[AM05] ZrSc2Ba3S5O4 [P1] (remark: doubtful: it includes the strain energy of another functional's geometry): formation energy referenced to the P-3m1 phases of Ba3Sc2ZrO9 and Ba3Sc2ZrS9 = -123.1 meV per atom
[v2-sregTM] SiSe2F5 [C2/m], +1.5% shear deformation between [100] and [010]: calculated bandgap energy = 0.00 eV
[DFT-r2SCAN] zinc-blende BP, -2% (110) biaxial strain: lowest optical-branch frequency at the BZ center (negative for an imaginary mode) = 834.0 cm⁻¹, mean phonon thermal conductivity κph at a temperature of 300 K = 569.7 W/m·K, orientation-averaged phonon thermal conductivity at 300 K for isotopically pure material = 643.6 W/m·K; vs expt.: unstrained BP (F-43m): thermal conductivity = 490 W/(m K) (295 K, time-domain thermoreflectance)
[DFT-HSE06] HgCdMg2Te4 [P3m1], +1% (0001) biaxial strain: calculated bandgap energy = 1.29 eV
[DFT-PBEsol] cubic ReO3, +1% axial strain in the [111] direction: e-ph resistivity at 300 K (I ∥ ab) = 5.286 micro-ohm cm, e-ph resistivity at 300 K (I ∥ c) = 5.123 micro-ohm cm, λe-ph = 0.202, electronic mean free path at T = 300 K = 26.14 nm; vs expt.: unstrained ReO3 (Pm-3m): resistivity = 6.95 μΩ cm (300 K), resistivity = 10 μΩ cm (300 K)
[GAM] Sr5BaSPo3Te2 [Cm]: calculated bandgap energy = 1.59 eV
[SevenNet-l3i5 (machine-learned potential)] Al2In2N3Sb [Cm] (remark: without LO-TO splitting): highest phonon wavenumber at q = 0 (without LO–TO splitting) = 751 cm⁻¹
[DFT-HSE06] C [Fd-3m]: calculated bandgap energy = 5.37 eV; vs expt.: band gap = 5.5 eV (diamond, 300 K)
[PET-MAD-S 1.6 (machine-learned potential)] RuWVTa [P4mm] (remark: without LO-TO splitting): highest phonon wavenumber at q = 0 (without LO–TO splitting) = 282 cm⁻¹
[DFT-PBEsol] CoAuIn3 [P3m1]: C33 = 194.2 GPa, C44 = 45.08 GPa, polarization-averaged intraband plasma energy = 4.165 eV, Drude ħω_p (ab-plane component) = 4.583 eV, bare c-axis plasma frequency ωp,c = 3.165 eV, orientation-averaged ρλ product = 19.05 10⁻¹⁶ Ω m²
[WC] LiAgRh4 [Pmmm], +3.6% shear deformation between [010] and [001]: calculated bandgap energy = 0.00 eV
[DFT-HSE06] InCuAgSc [F-43m] (remark: without LO-TO splitting): highest phonon wavenumber at q = 0 (without LO–TO splitting) = 213 cm⁻¹
[DFT-HSE06] IrRu5V2 [Amm2]: density of states within about 0.2 eV of the Fermi energy = 0.863 states/eV per atom
[MACE-MPA-0 (machine-learned potential)] CaMnRhP2 [I-4m2] (remark: without LO-TO splitting): highest phonon wavenumber at q = 0 (without LO–TO splitting) = 320 cm⁻¹
[HSE12s] Ni2TiTaGe4 [P4mm], at p = 10 GPa: density of states within about 0.2 eV of the Fermi energy = 0.229 states/eV per atom, spin polarization near the Fermi level = -22.01 %, largest atomic spin magnetic moment = 0.751 μ_B
[HISS] ScSbCr2O6 [R3] (remark: not the ground state): calculated bandgap energy = 3.60 eV
[DFT-PBEsol] MgCsBr3 [P6_3/mmc]: calculated bandgap energy = 4.09 eV
[SG4] Rh2HfLa [P4/mmm]: θD from elastic constants = 218.7 K
[DFT-r2SCAN] LaNi3Cu2 [P6/mmm], +2.4% biaxial strain in the (0001) plane: lattice constant a = 5.170 Å, c lattice constant = 3.863 Å, ρ_calc = 8.209 g/cm^3, avg. NN distance rNN = 2.532 Å, d_min(Cu–first shell) = 2.441 Å, maximum first-shell bond length around copper = 2.441 Å
[PET-OMat-S (machine-learned potential)] Al3CuNi2 [Cmmm]: V/N = 12.4 Å3/atom
[DFT-PBEsol] InCaP [P3m1] (remark: without LO-TO splitting): highest phonon wavenumber at q = 0 (without LO–TO splitting) = 259 cm⁻¹
[DFT-r2SCAN] In4PAsSb2 [Pmm2], -0.5% (001) biaxial strain: V/N = 30.8 Å3/atom
[rVV10] GeSSe [P3m1]: B0 = 39 GPa
[DFT (LDA)] Tl2SBr3Cl3 [Fmm2]: highest Γ-point phonon frequency of the simulation cell = 335.1 cm⁻¹